First-principles data

* NbSe₂Br₂ (C2/m, monoclinic): r2SCAN+D3(BJ)-ATM+SOC calculated smallest direct gap 1.152 eV
* Pb₄GeTe₅ (I4/mmm, tetragonal), at the lattice parameters of Pb₄SnTe₅: r2SCAN+rVV10 calculated smallest direct gap 1.045 eV
* α-strontium metasilicate (C2/c, monoclinic), +1.6% equibiaxial strain in (100), other strain components zero: HSE06 calculated smallest direct gap 6.322 eV, strain energy 4.382 meV atom⁻¹, mean in-plane normal stress in the tension-positive convention 2.810 GPa
* CaSrGe (F-43m, cubic): LDA calculated smallest direct gap 0.425 eV
* palladium diphosphide (C2/c, monoclinic), uniaxial [001] strain of -2.4%, laterally clamped: B3PW91 calculated smallest direct gap 1.854 eV
* Sr₄PBiO (I4mm, tetragonal): r2SCAN+D3(BJ) calculated smallest direct gap 1.475 eV
* ScTlTe3 (Cmc21), on the lattice of ScInTe3: HSE06+D3(BJ) calculated smallest direct gap 0.548 eV
* Ba₂H₂BrI (P4mm, tetragonal): HSEsol calculated smallest direct gap 3.649 eV
* CsNaPdH₂ (I4mm, tetragonal): HISS calculated smallest direct gap 1.882 eV
* Tl2ZrF6 (P-3m1), +2% biaxial strain in the (0001) plane: vdW-DF2 calculated smallest direct gap 5.225 eV
* Rb₂AuAs (Cmcm, orthorhombic): HSE06 calculated smallest direct gap 1.565 eV, hole conductivity effective mass (directional harmonic mean) 1.395 mₑ, shear modulus (VRH average) 7.54 GPa, VRH Young's modulus 19.89 GPa, Poisson's ratio (Hill) 0.320, longitudinal sound speed in the polycrystalline material 2.282 km/s
* CdSnPAs (I2₁2₁2₁, orthorhombic): B3PW91 calculated smallest direct gap 0.952 eV
* YVS₄ (P-1, triclinic), at 1 GPa: HSE06+D3 calculated smallest direct gap 2.428 eV
* Li2O (Pnma), +1.6% uniaxial strain along [100], other dimensions held: LC-ωPBE calculated smallest direct gap 13.13 eV
* zinc aluminum selenide (I-42m, tetragonal), (110) biaxial strain, ε = -2%: PBEsol+U calculated smallest direct gap 1.853 eV; vs observed: unstrained ZnAl2Se4 (I-4): band gap = 3.52 eV (13 K, optical energy gap)
* PbCd₃S₂Te₂ (P3m1, trigonal): AM05+SOC (remark: doubtful: the gap is so narrow that the bands may be crossed or inverted) calculated smallest direct gap 0.111 eV
* LaAuSO₂ (P2₁, monoclinic), (001) biaxial strain, ε = -3.6%: evGW0@r2SCAN calculated smallest direct gap 3.331 eV
* Sb₂S₂Se (R3m, rhombohedral): M08-SO calculated smallest direct gap 2.357 eV; vs observed: Sb2S2Se (alloy, Pnma): band gap = 1.42 eV (film, optical transmission)
* zirconium diselenide (R-3m, rhombohedral): GW (G0W0@HSE06) calculated smallest direct gap 2.196 eV; vs observed: ZrSe2 (P-3m1): smallest direct gap = 1.61 eV
* CsPtO₆I (P312, trigonal): evGW@r2SCAN calculated smallest direct gap 5.044 eV
* Rb₂ZrCl₂Br₄ (C2/m, monoclinic): LDA calculated smallest direct gap 2.768 eV
* GaSeF (R3m, rhombohedral), at 6 GPa: HSE06+D3 calculated smallest direct gap 3.882 eV
* Cs₂ZnSiTe₄ (I-42m, tetragonal): evGW0@PBEsol calculated smallest direct gap 2.839 eV
* ordered ZnGa₀.₅Al₁.₅O₄ (R-3m, rhombohedral): B3PW91 calculated smallest direct gap 5.814 eV
* YAgSn₂S₄ (P2/m, monoclinic), ε_[001] = +2%, uniaxial: r2SCAN calculated smallest direct gap 1.089 eV
* Ca2Zr3O8 (C2/m): PBEsol calculated smallest direct gap 3.901 eV
* As4S3O (P1), +3% biaxial strain in the (001) plane, other dimensions held: mBEEF calculated smallest direct gap 0.702 eV
* YScInN₃ (I4mm, tetragonal): WC calculated smallest direct gap 0.631 eV
* hexagonal zinc telluride (P6₃mc, hexagonal), ε_[0001] = +3%, uniaxial: DD-RSH-CAM calculated smallest direct gap 2.228 eV; vs observed: ZnTe (P63mc): band gap = 2.3 eV (nanostructure, micro-photoluminescence of single nanowires at room temperature)
* CaClI (C2/m, monoclinic), at 1 GPa: PBE0 calculated smallest direct gap 6.202 eV
* Na₂PbCl₄ (Cmmm, orthorhombic): DD-RSH-CAM calculated smallest direct gap 6.339 eV
* ordered ZrPtGe₀.₅Sn₀.₅ (R3m, rhombohedral): B3PW91 calculated smallest direct gap 2.341 eV